crystal	symmetry	theory	cell parameter a [Å]	unit cell dimension c [Å]	measured
tetragonal ZrSiTe	#129	GGA-PBEsol	3.698	9.124	a = 3.7, c = 9.51 Å